Formula & Symmetry & System & Functional & Remark & Result & observed \\
\hline
KPb$_2$Cl$_5$ (potassium lead chloride) & P2$_1$/c & - & vdW-DF2 & - & isotropic shear modulus 10.6 GPa; isotropic Young's modulus 27.5 GPa; isotropic Poisson's ratio 0.301; elastic constant C11 39.3 GPa; elastic constant C12 16.5 GPa; elastic constant C13 19.1 GPa & shear modulus 11 GPa (monoclinic, G44 component), Young's modulus 29.9 GPa (single crystal, E1, along axis 1, approximate) \\
DyAs & Fm-3m & - & revPBE & - & lattice constant a 5.857 Å & a = 5.789 Å (NaCl structure) \\
columbite nickel niobate & - & - & LDA & - & volume 10.6 Å³/atom & volume 11.16 Å³/atom (diffraction) \\
CeNi$_2$Al$_3$ & P6/mmm & - & r2SCAN & - & lattice constant a 5.276 Å & a = 5.28, c = 4.04 Å (CaCu5 type superstructure) \\
Cu$_2$O(SO$_4$) (copper oxysulfate) & C2/m & - & RPBE & - & volume 13.4 Å³/atom & volume 11.94 Å³/atom (diffraction) \\
L21 Ni$_2$VSn & - & - & RPBE & - & lattice constant a 6.117 Å & a = 6.035 Å (diffraction) \\
calcite-type cobalt carbonate & - & - & AM05 & - & net moment 0.60 μB/atom & - \\
Pb$_3$BiV$_3$O$_{12}$ & Cc & - & r2SCAN & - & lattice constant a 10.793 Å; lattice constant b 15.259 Å; lattice constant c 9.339 Å; cell angle β 125.29 degrees & - \\
kagome-staircase nickel orthovanadate & - & - & LAK & - & bulk modulus 140 GPa & bulk modulus 143 GPa (powder, high-pressure X-ray diffraction to 7.6 GPa) \\
α-Ta2C & P-3m1 & - & RPBE & - & volume 14.2 Å³/atom & volume 13.77 Å³/atom (293 K, diffraction) \\
orthorhombic neodymium gallate & - & - & r2SCAN0 & without LO-TO splitting & top optical phonon 736 cm-1 & - \\
RbCu$_2$VS$_4$ & Ama2 & - & LDA & - & volume 20.7 Å³/atom & volume 22.71 Å³/atom (293 K, diffraction) \\
Ni$_2$VGa & Fm$\bar{3}$m & - & r2SCAN & - & cohesive energy 4.51 eV per atom & - \\
LaSbS$_2$Br$_2$ & P2$_1$/c & - & revPBE & it relaxed far from the starting structure & volume 38.2 Å³/atom & volume 28.48 Å³/atom (diffraction) \\
rock salt barium telluride & - & at the r2SCAN+rVV10 geometry & LC-ωPBE & - & calculated band gap 6.63 eV & - \\
FeB-type titanium monoboride & - & - & SCAN & - & energy of formation -0.87 eV/atom & formation enthalpy -160.25 kJ/mol (298 K) \\
distorted inverse spinel lithium copper vanadate & - & - & LDA & - & calculated least direct gap 0.26 eV & optical gap 2.15 eV (single crystal, along b, ellipsometry on cooling) \\
B2 ScAg & Pm-3m & - & revTPSS & - & energy of formation -0.27 eV/atom & formation enthalpy -52.5 kJ/mol \\
hcp Tc & P63/mmc & - & PBE0 & - & elastic constant C33 659 GPa; elastic constant C44 93.1 GPa; elastic constant C66 161 GPa & - \\
delafossite copper aluminum oxide & R$\bar{3}$m & - & BLYP & - & static permittivity 9.5 & static permittivity 5.5 (single crystal, along c, polarized infrared reflectance) \\
filled skutterudite P12PrRu4 & - & - & HSE06+D3 & 4f moments left out & net moment 0.00 μB/atom & - \\
Ag7AsS6 & P213 & - & vdW-DF-cx & - & lattice constant a 10.368 Å & a = 10.475 Å (diffraction) \\
rock salt barium sulfide & Fm$\bar{3}$m & - & vdW-DF-cx & - & volume 31.9 Å³/atom & volume 32.58 Å³/atom (diffraction) \\
rock salt cesium fluoride & - & structure relaxed at the r²SCAN level & DD-r2SCANH with spin-orbit coupling & - & calculated band gap 10.11 eV & band gap 10.0 eV \\
wolframite-type iron tungstate & - & - & r2SCAN & in its own antiferromagnetic order & net moment 0.00 μB/atom & - \\
W5Si3-type pentavanadium trisilicide & - & - & r2SCAN+rVV10 & - & cohesive energy 5.53 eV per atom & - \\
orthorhombic neodymium orthoferrite & - & - & HSE06+D3 & in its own antiferromagnetic order; 4f moments left out & net moment 0.00 μB/atom & - \\
Th7Rh3 & P63mc & - & AM05 & - & net moment 0.00 μB/atom & - \\
xenotime-type scandium phosphate & - & - & r2SCAN+rVV10 & the highest of several in any direction & LO phonon at Γ 1208 cm⁻¹ & - \\
CePO$_4$ (cerium phosphate) & P2$_1$/c & - & r2SCAN+rVV10 & - & lattice constant a 6.457 Å; lattice constant b 7.014 Å; lattice constant c 8.196 Å; cell angle β 126.47 degrees & b = 7.016 Å (diffraction, on the paper's own axes) \\
AuCu3-type YPd$_3$ & - & - & LAK & - & energy of formation -0.79 eV/atom & formation enthalpy -316 kJ/mol (direct synthesis calorimetry) \\
double perovskite lanthanum magnesium titanate & - & - & PBE+D3 & - & energy of formation -3.35 eV/atom & - \\